Computed values

When trigonal ordered Rb0.5Cs0.5AgTe in P-3m1, no. 164 is calculated with DFT (PBEsol), the volume is 34.7 Å³/atom.

When trigonal Al3 Pt2 in P-3m1, no. 164 (uniaxial strain ε = +1.2% along [0001]) is calculated with HSE06 hybrid DFT, the volume is 16.0 Å³/atom.

We ran DFT (PBEsol) on an isolated sheet of Np1 O5 Te1 and found that its net moment is 0.14 μB/atom.

We ran rev-vdW-DF2 on tetragonal Pd1 Zr1 in P4/nmm, no. 129 (using the NbPd cell parameters) and found that its density of states within about 0.2 eV of the Fermi level is 0.781 states/eV per atom.

We ran r2SCAN meta-GGA on trigonal Ag1 In2 Ni1 in P3m1, no. 156 (external pressure of 4 GPa) and found that its change in volume is -4.867 %.

We ran SevenNet-l3i5 (machine-learned potential) on tetragonal Ag1 Cu2 Hf1 Se4 in I-42m, no. 121 and found that its volume is 24.7 Å³/atom.

We ran HSE06 hybrid DFT on trigonal Cl3 Cs1 K2 in P-3m1, no. 164 and found that its bulk modulus is 15 GPa.

We ran HSE06 hybrid DFT on trigonal C1 Ge5 Si10 in P3m1, no. 156 and found that its calculated band gap is 0.00 eV.

When rhombohedral Cl6 Ga1 Ru1 in R-3, no. 148 is calculated with PBEsol+DMFT, the largest lasting moment of a d shell in the paramagnet is 0.898 μB and the largest instantaneous moment of a d shell is 1.464 μB.

We ran r2SCAN meta-GGA on tetragonal Ag3 Au1 Ca1 in I4mm, no. 107 and found that its density is 8.669 g/cm³, its mean distance to the nearest neighbour is 2.806 Å, its lattice constant a is 4.038 Å and its mean distance from the Ag site to its first shell of neighbours is 2.817 Å.

When TiO2(B) in C2/m (+2.25% shear strain between [001] and [010]) is calculated with PBEsol+DMFT, the largest lasting moment of a d shell in the paramagnet is 0.014 μB and the largest instantaneous moment of a d shell is 1.176 μB.

We ran PET-OMAD-S (machine-learned potential) on trigonal Ca1 Mg1 Pd2 Si2 in P-3m1, no. 164 (remark: without LO-TO splitting) and found that its top optical phonon is 323 cm-1.

We ran DFT (PBEsol) on orthorhombic C1 Ge13 in Imm2, no. 44 (using the Si13C cell parameters) and found that its density of states within about 0.4 eV of the Fermi level is 0.071 states/eV per atom.

We ran PET-OMAD-S (machine-learned potential) on Zr2CoNi in Amm2 (-1% uniaxial strain along [001]) and found that its volume is 15.9 Å³/atom.

When tetragonal Cu4 Nb3 in I4/mmm, no. 139 is calculated with DFT (PBEsol), the energy of formation is 0.15 eV/atom.

When PbAs2S4 in R-3m is calculated with DFT-LDA, the volume is 20.9 Å³/atom. Experimentally, PbAs2S4 (Pnma) has a volume of 23.16 Å³/atom (diffraction).

When LaAuZnSb2 in P3m1 (on the lattice of LaAuZnAs2) is calculated with DFT-LDA, the density of states within about 0.2 eV of the Fermi level is 0.123 states/eV per atom.

When Pb4MgSe2Te3 in I4mm is calculated with DFT (PBEsol), the volume is 30.1 Å³/atom.

When tetragonal dihafnium silicide (Hf2Si) in I4/mcm, no. 140 (uniaxial strain ε = -3% along [100]) is calculated with OFR2, the volume is 17.9 Å³/atom.

When A-type lutetium oxide in P-3m1, no. 164 is calculated with HSE06 hybrid DFT, the calculated smallest direct gap is 5.594 eV. Measurements on Lu2O3 (cubic, Ia-3) find a band gap of 5.8 eV.

We ran rev-vdW-DF2 on Hg2SO4 in P2/c and found that its mean electron mass is 0.37 m_e.

When monoclinic Pt1 S8 Sn2 W1 in P2/m, no. 10 is calculated with r2SCAN+rVV10, the energy of formation is -0.50 eV/atom.

When Fe5Co3B8 in Cm is calculated with WC (remark: doubtful: the average over energy may be far from the value at the Fermi level itself, and can even change the other way), the density of states within about 0.4 eV of the Fermi level is 0.688 states/eV per atom.

We ran DFT-LDA on trigonal Co1 H6 Rb1 Zn1 in P312, no. 149 and found that its lowest optical phonon at the zone centre (negative if imaginary) is 65.06 cm⁻¹.

We ran DFT (PBEsol) on cubic Cr1 Ir3 in Pm-3m, no. 221 (uniaxial strain ε = +0.75% along [111]) and found that its volume is 13.5 Å³/atom.

When orthorhombic Se5 Ta1 in Cmcm, no. 63 is calculated with rVV10, the volume is 25.7 Å³/atom.

We ran DFT-LDA on trigonal In1 Sb5 Te9 in P3m1, no. 156 (remark: doubtful: it includes the strain energy of another functional's geometry) and found that its energy of formation is -0.13 eV/atom.

When orthorhombic O6 Pd3 Zn1 in Cmmm, no. 65 (uniaxial strain ε = -1.5% along [010]) is calculated with r2SCAN meta-GGA, the calculated band gap is 0.31 eV.

When triclinic selenium monosulfide (SeS) in P1, no. 1 (external pressure of 3 GPa) is calculated with MGGAC (remark: doubtful), the hole mass (harmonic mean over directions) is 0.480 m_e.

We ran BEEF-vdW on monoclinic Cl2 H1 Tl1 in P21/m, no. 11 (remark: doubtful: it relaxed to a cell whose proportions differ from the given one's by over 8%) and found that its mean electron mass is 0.74 m_e.

We ran SevenNet-l3i5+D3(BJ) (machine-learned potential) on Cd2HgZnS4 in Pm (+3% biaxial strain in the (001) plane) and found that its energy relative to the unstrained cell is 9.963 meV/atom and its mean in-plane stress, positive in tension is 2.242 GPa.

We ran r2SCAN meta-GGA on Mn2Li5Ga in Pbam (remark: doubtful: the cells may differ in a second way, such as a distortion that only some of them made, so their differences needn't come from the stated change) and found that its density of states within about 0.4 eV of the Fermi level is 0.438 states/eV per atom and its largest spin moment on one atom is 4.332 μB.